First-principles data

crystal  symmetry  theory  remark  result  expt.
C1 Ge4 Si1 Sn2  Fmm2, no. 42  SevenNet-0 (machine-learned potential)  doubtful: it relaxed to a cell whose proportions differ from the given one's by over 8%; without LO-TO splitting  highest Γ-point phonon frequency 529 cm^-1  -
Ir2 Sc3 Sn3  P-62m, no. 189  GAM  -  formation energy -0.58 eV atom⁻¹  -
Al1 As1 Ga2 P2  P-3m1, no. 164  LDA (VWN)  -  DOS near EF (about ±0.2 eV) 0.433 states/eV per atom  -
BiO2  C2/c  r2SCAN+SOC  -  volume 14.3 Å³ per atom  volume 13.98 Å³/atom (diffraction)